DFT results

X2-yttrium oxyorthosilicate (C2/c) by r²SCAN+D3 → electronic permittivity 3.32 [lab value: electronic permittivity = 3.11 (least principal value, infrared generalized ellipsometry)]